Calculated properties

Crystal & Symmetry & System & experiment & Functional & Remark & Result \\
\hline
Al$_7$P$_2$AsSb$_4$ & R3m, no. 160 & - & - & r2SCANh & - & calculated widest DOS gap near the Fermi level E$_F$ 1.240 eV; calculated HOMO-LUMO gap 1.240 eV \\
BaMnP$_2$O$_7$ & P$\bar{1}$, no. 2 & neutral antisite P on the Mn sublattice, 44-atom supercell & - & DD-PBE0 & - & calculated widest DOS gap near the Fermi level E$_F$ 4.501 eV; calculated HOMO-LUMO gap 4.501 eV; total spin moment per cell 16 μ_B; maximum local spin moment 4.443 μ_B \\
SnGe$_{13}$ & R3m, no. 160 & - & - & HISS & - & calculated widest DOS gap near the Fermi level E$_F$ 0.580 eV; calculated HOMO-LUMO gap 0.580 eV \\
Ca$_2$Al$_2$O$_5$ & Ima2, no. 46 & Ga at the Al position (6-fold site), 1 of 8 replaced & - & HSE06 hybrid DFT & - & calculated widest DOS gap near the Fermi level E$_F$ 5.219 eV; calculated HOMO-LUMO gap 5.219 eV \\
fergusonite YNbO$_4$ & C2/c, no. 15 & Ru at the Y position, 1 of 4 replaced & undoped YNbO4 (monoclinic fergusonite, C2/c): band gap 4.55 eV (powder, UV-vis diffuse reflectance) & DD-PBE0 & - & calculated widest DOS gap near the Fermi level E$_F$ 3.088 eV; calculated HOMO-LUMO gap 3.088 eV; total spin moment per cell 5 μ_B; maximum local spin moment 3.966 μ_B \\
Sc$_3$GaAl$_2$N$_6$ & P$\bar{3}$m1, no. 164 & neutral antisite Al on the Ga sublattice, 48-atom supercell & - & HSE06 hybrid DFT & - & calculated widest DOS gap near the Fermi level E$_F$ 2.070 eV; calculated HOMO-LUMO gap 2.070 eV \\
Cd$_8$S$_5$SeTe$_2$ & Pmm2, no. 25 & Cu at the Cd position (site 1 of 6), 1 of 16 replaced & - & vdW-DF2 & - & calculated widest DOS gap near the Fermi level E$_F$ 0.226 eV; calculated HOMO-LUMO gap 0.000 eV \\
LiPVO$_4$F & P$\bar{1}$, no. 2 & Mo at the vanadium position (site 1 of 2), 16.7% Mo-doped & - & r2SCAN meta-GGA & doubtful: the result may have an error that comes from the set-up or the analysis & calculated widest DOS gap near the Fermi level E$_F$ 0.765 eV \\
FePS & P2$_1$/c, no. 14 & - & band gap 0.25 eV (arsenopyrite type, ceramic, thermal gap, from resistivity above 500 K, resistivity vs temperature) & DFT-LDA & - & calculated widest DOS gap near the Fermi level E$_F$ 0.502 eV; calculated HOMO-LUMO gap 0.502 eV \\
SrHfO$_3$ & Cmcm, no. 63 & - & SrHfO3 (cubic perovskite, Pm-3m): band gap 6.1 eV & DSH & - & calculated widest DOS gap near the Fermi level E$_F$ 6.807 eV; calculated HOMO-LUMO gap 6.807 eV \\
CaPb$_2$Br$_6$ & - & two-dimensional structure & - & HISS & - & calculated widest DOS gap near the Fermi level E$_F$ 4.275 eV; calculated HOMO-LUMO gap 4.275 eV \\
CaIn$_2$SnO$_6$ & R3, no. 146 & neutral In vacancy (site 1 of 2), 30-atom supercell & - & r2SCAN meta-GGA & doubtful: the cell, or its vacuum, may be too small for this result & calculated widest DOS gap near the Fermi level E$_F$ 0.998 eV; calculated HOMO-LUMO gap 0.377 eV \\
Ga2O3 & R3m & Sn substituting for Ga (5-fold site), 1 in 14 & undoped Ga2O3 (C2/m): band gap 4.9 eV (bulk) & HSE06 hybrid DFT & - & calculated widest DOS gap near the Fermi level E$_F$ 2.951 eV; calculated HOMO-LUMO gap 0.000 eV \\
half-Heusler ZrIrAs & - & Fe at the Ir position, 1 of 8 replaced & - & DSH & - & calculated widest DOS gap near the Fermi level E$_F$ 0.314 eV; calculated HOMO-LUMO gap 0.000 eV; total spin moment per cell 1 μ_B; maximum local spin moment 2.898 μ_B \\
Al$_2$TaNbO$_8$ & C2, no. 5 & neutral antisite Ta on the Al sublattice (site 1 of 2), 24-atom supercell & - & HSE06 hybrid DFT & doubtful: the moment doesn't fit the electron count, so bands are partly filled on this k-mesh & calculated widest DOS gap near the Fermi level E$_F$ 3.014 eV; calculated HOMO-LUMO gap 0.000 eV; total spin moment per cell 1 μ_B; maximum local spin moment 0.788 μ_B \\
SrMg$_2$N$_2$ & P4mm, no. 99 & neutral N interstitial, 30-atom supercell & - & PBE0@PBE & - & calculated widest DOS gap near the Fermi level E$_F$ 1.951 eV; calculated HOMO-LUMO gap 1.951 eV; total spin moment per cell 1 μ_B; maximum local spin moment 0.146 μ_B \\
wurtzite ZnS & - & Cr at the Zn position, 25% Cr-doped & undoped ZnS (2H, P63mc): band gap 3.91 eV (2 K, gap at Gamma) & HSE06 hybrid DFT & - & calculated widest DOS gap near the Fermi level E$_F$ 0.272 eV; calculated HOMO-LUMO gap 0.000 eV; total spin moment per cell 4 μ_B; maximum local spin moment 3.714 μ_B \\
BaAuSbTe$_3$ & P2$_1$/m, no. 11 & neutral Ba interstitial, 24-atom supercell & - & HSE06 hybrid DFT & - & calculated widest DOS gap near the Fermi level E$_F$ 0.236 eV; calculated HOMO-LUMO gap 0.236 eV \\
Ba6S5Te & C2/m & Bi substituting for Te, 1 in 4 & - & HSE06+SOC & doubtful & calculated widest DOS gap near the Fermi level E$_F$ 0.977 eV; total spin moment per cell 0.419 μ_B; largest magnitude of the atomic orbital moment μ$_L$ 0.088 μ_B \\
RhTe$_6$Br$_3$ & R$\bar{3}$c, no. 167 & S at the Br position, 1 of 12 replaced & - & rVV10 & - & calculated widest DOS gap near the Fermi level E$_F$ 0.786 eV; calculated HOMO-LUMO gap 0.000 eV \\
Pb$_4$Cd$_3$S$_7$ & Cm, no. 8 & - & - & B3LYP+SOC & - & calculated widest DOS gap near the Fermi level E$_F$ 1.288 eV; calculated HOMO-LUMO gap 1.288 eV \\
LiNbCoAl & F-43m & - & - & HSE06 hybrid DFT & - & calculated widest DOS gap near the Fermi level E$_F$ 0.967 eV; calculated HOMO-LUMO gap 0.967 eV \\
Cd$_2$Zn$_3$S$_3$Se$_2$ & Cm, no. 8 & neutral S vacancy (next to 4 Zn), 30-atom supercell & - & HSE06 hybrid DFT & - & calculated widest DOS gap near the Fermi level E$_F$ 1.837 eV; calculated HOMO-LUMO gap 1.837 eV \\
Zn$_3$V$_2$O$_8$ & Cmce, no. 64 & Ca at the vanadium position, 1 of 4 replaced & undoped Zn3V2O8 (Cmce): band gap 2.96 eV (powder, UV-vis absorption edge with integrating sphere) & HSE06 hybrid DFT & doubtful & calculated widest DOS gap near the Fermi level E$_F$ 1.961 eV; total spin moment per cell 3 μ_B; maximum local spin moment 0.818 μ_B \\
Ti$_2$Pd$_2$InSb & Fdd2, no. 43 & Sn at the In position, 1 of 4 replaced & - & vdW-DF & - & calculated widest DOS gap near the Fermi level E$_F$ 0.462 eV; calculated HOMO-LUMO gap 0.000 eV \\
ZrSiC$_2$ & P3m1, no. 156 & In at the Zr position, 1 of 9 replaced & - & HSE06 hybrid DFT & - & calculated widest DOS gap near the Fermi level E$_F$ 1.243 eV; calculated HOMO-LUMO gap 0.000 eV \\
Ga$_5$Al$_3$As$_4$Sb$_4$ & Cm, no. 8 & Bi at the Sb position (site 1 of 4), 1 of 8 replaced & - & r2SCAN0 & - & calculated widest DOS gap near the Fermi level E$_F$ 1.506 eV; calculated HOMO-LUMO gap 1.506 eV \\
MgZrRhIn & F-43m & neutral Mg-on-Rh antisite, 32-atom cell & - & SCAN+rVV10 & - & calculated widest DOS gap near the Fermi level E$_F$ 0.343 eV; calculated HOMO-LUMO gap 0.000 eV \\
NiAs-type MgTe & - & Si at the Mg position, 6.25% Si-doped & undoped MgTe (F-43m): band gap 3.6 eV & DFT (PBEsol) & - & calculated widest DOS gap near the Fermi level E$_F$ 0.780 eV; calculated HOMO-LUMO gap 0.780 eV \\
Cu$_2$InAlS$_2$Se$_2$ & P1, no. 1 & Ti at the In position, 1 of 4 replaced & - & N12 & doubtful & calculated widest DOS gap near the Fermi level E$_F$ 0.700 eV \\
W$_3$MoS$_3$Se$_5$ & Pm, no. 6 & As at the Se position (site 5 of 5), 1 of 20 replaced & - & optB88-vdW & - & calculated widest DOS gap near the Fermi level E$_F$ 0.833 eV; calculated HOMO-LUMO gap 0.000 eV \\
CsLi$_2$H$_3$O$_3$ & P2$_1$/m, no. 11 & Rb at the Cs position, 1 of 4 replaced & - & DFT (PBEsol) & - & calculated widest DOS gap near the Fermi level E$_F$ 4.595 eV; calculated HOMO-LUMO gap 4.595 eV \\